Simulation summary

- Ba4AsSe2I (P2/m): HSE06 hybrid DFT lowest q = 0 optical phonon frequency ν$_{opt}$ (minus sign if imaginary) 48.37 cm^-1
- Mn5Sn (Cmmm): PET-OMat-S (machine-learned potential) G$_{VRH}$ 73.52 GPa, modulus of elasticity (Hill average) 180.2 GPa, Poisson's ratio (Hill) 0.225, aggregate compressional wave velocity V$_{P}$ 4.915 km/s, transverse sound velocity v$_{t}$ of the polycrystalline aggregate 2.927 km/s, Debye temperature from elastic wave velocities 413.6 K
- TaRhRu$_{2}$ intermetallic (I$\bar{4}$m2): DFT (PBEsol) mean atomic volume 14.3 Å³ per atom
- scandium silicide (ScSi$_{2}$) (P2$_{1}$/m): PET-OMAD-S (machine-learned potential) mean atomic volume 16.2 Å³ per atom; vs experiment: ScSi2 (P6/mmm): volume 14.97 Å³/atom (diffraction)